Calculations on tetragonal Ca₂Au₂SeTeF₂ (space group P4mm, #99) (fixed Ca₂Ag₂SeTeF₂ cell) with HISS yield a theoretical band-gap energy of 1.31 eV. With OFR2, we obtain for HfNb2N (space group P4/nmm) a formation energy per atom of -0.94 eV/atom. Calculations on monoclinic InAl₃N₃P (space group Pm, #6) with HSE yield a formation energy per atom of -0.79 eV/atom. Calculations on SnPtS3Se (space group Cm) (+1% uniaxial strain along [001]) with rVV10 yield a lowest q = 0 optical phonon frequency ν_opt (minus sign if imaginary) of 84.73 cm⁻¹. With r²SCAN, we obtain for tetragonal Sc₃CuAl₂ (space group P4/mmm, #123) (remark: without LO-TO splitting) a highest optical phonon frequency at Γ of 292 cm⁻¹. With GGA-PBEsol, we obtain for rhombohedral In₇AlAs₈ (space group R3m, #160) an average volume per atom of 27.5 Å3/atom. Calculations on orthorhombic NaYLuF₇ (space group Amm2, #38) with r²SCAN yield a D_calc of 4.270 g/cm3, an average nearest-neighbor distance of 2.199 angstrom, a cell parameter a of 4.257 angstrom, a unit cell dimension b of 6.916 angstrom, a unit-cell edge length c of 11.09 angstrom and an average distance from the Na site to its 10 nearest neighbors of 2.994 angstrom. With HSE, we obtain for hexagonal Mg₂LaHgP₃ (space group P6₃/mmc, #194) an average volume per atom of 24.0 Å3/atom. With HSE12, we obtain for monoclinic AgAl₂O₃Br (space group Cm, #8) (fixed AgAl₂O₃I cell) a theoretical minimum direct band gap of 2.583 eV. With MEAM (force field), we obtain for rhombohedral MnFe₂Ni (space group R3̄m, #166) a bulk modulus of 166 GPa. With HSE, we obtain for trigonal InGa₄AlSb₆ (space group P3m1, #156) a theoretical band-gap energy of 0.49 eV. With HSE, we obtain for cubic CoRu₇ (space group Fm3̄m, #225) a theoretical band-gap energy of 0.00 eV. Calculations on cubic trihafnium tetranitride (space group I4̄3d, #220) with PET-MAD-S 1.6 (machine-learned potential) yield an average volume per atom of 10.8 Å3/atom. When it is measured, the volume is 10.75 Å³/atom (diffraction). With OFR2, we obtain for tetragonal TaPd₂Zn (space group P4/mmm, #123) a formation energy per atom of -0.44 eV/atom. With GGA-PBEsol, we obtain for orthorhombic BaZrTe₃ (space group Cmmm, #65) (remark: without LO-TO splitting) a highest optical phonon frequency at Γ of 196 cm⁻¹. Calculations on triclinic Ba₂Ga₂TaNbO₁₀ (space group P1̄, #2) with r²SCAN yield an average ε_∞ of 4.188 and a direction-averaged n(0) of 2.046. With r²SCAN, we obtain for Hf3TiC4 (space group P4/mmm) an average volume per atom of 12.0 Å3/atom. With r²SCAN, we obtain for ZnHfO3 (space group R3c) a static dielectric constant κ of 27.8. With HSE, we obtain for CsLiMnTe2 (space group I-4m2) (-0.8% biaxial strain in the (001) plane) (remark: not the ground state) a net magnetic moment μ of 1.00 μB per atom. With GGA-PBEsol, we obtain for monoclinic CsAsF₄ (cesium tetrafluoroarsenite) (space group C2, #5) a unit cell dimension b of 4.957 angstrom, a unit-cell edge length c of 6.770 angstrom, a D_calc of 3.686 g/cm3, an average nearest-neighbor distance of 2.037 angstrom and an avg. distance from Cs to its 10 NNs of 3.235 angstrom. With LDA+U, we obtain for MoSnO2 (space group C2/m) a net magnetic moment μ of 0.00 μB per atom. With M08-HX, we obtain for full-Heusler Ba₂AuSb (+4.5% (001) biaxial strain) a theoretical minimum direct band gap of 3.077 eV. Calculations on SrSbNO2 (space group Ima2) with LDA yield a lowest q = 0 optical phonon frequency ν_opt (minus sign if imaginary) of -72.61 cm⁻¹. With HSE06+BSE, we obtain for BaSiF6 (space group R-3m) (+3% uniaxial strain along [0001], other dimensions held) a lowest direct exciton binding energy of 1.633 eV and a 589 nm refractive index with excitonic contributions included of 1.509. With r²SCAN, we obtain for monoclinic Al₃GaO₆ (space group Pc, #7) (uniaxially strained by +1% along [010]) a cell parameter a of 4.842 angstrom, a unit cell dimension b of 5.028 angstrom, a unit-cell edge length c of 8.561 angstrom, a D_calc of 4.755 g/cm3, an average nearest-neighbor distance of 1.876 angstrom and a d_min(O–first shell) of 1.857 angstrom. Calculations on HfZr2TiO8 (space group I-42m) (-1% biaxial strain in the (001) plane) with r²SCAN (remark: without LO-TO splitting) yield a highest optical phonon frequency at Γ of 766 cm⁻¹. Calculations on rhombohedral InAl₃NSb₃ (space group R3m, #160) with r²SCAN (remark: without LO-TO splitting) yield a highest optical phonon frequency at Γ of 529 cm⁻¹. Calculations on monoclinic SrGeV₂O₈ (space group C2/m, #12) with r²SCAN (remark: doubtful) yield an average electron effective mass of 2.93 m₀. Calculations on cubic BaY₂O₄ (barium yttrium oxide) (space group Fd3̄m, #227) with SevenNet-l3i5 (machine-learned potential) yield a lowest q = 0 optical phonon frequency ν_opt (minus sign if imaginary) of 103.0 cm⁻¹. With r2SCAN+rVV10, we obtain for monoclinic Tl₂Pb₂S₃ (space group C2/m, #12) ((001)-plane biaxial strain: +2%, cell clamped out of plane) a strain energy E_s of 6.246 meV per atom and a mean in-plane stress (negative in compression) of 1.706 GPa. Calculations on tetragonal InAl₂N₃ (space group I4̄m2, #119) (uniaxially strained by +1.5% along [110]) with r²SCAN yield an average volume per atom of 12.0 Å3/atom. Calculations on In3AlSbAs3 (space group Pmm2) with GGA-PBEsol yield a G_VRH of 26.35 GPa, a polycrystalline Young's modulus (Hill) of 68.07 GPa, an isotropic Poisson ratio (VRH) of 0.291, a hardness (Vickers, empirical estimate) of 3.980 GPa, a longitudinal wave velocity of the polycrystalline aggregate of 4.126 km/s and a shear sound speed (polycrystalline) of 2.238 km/s.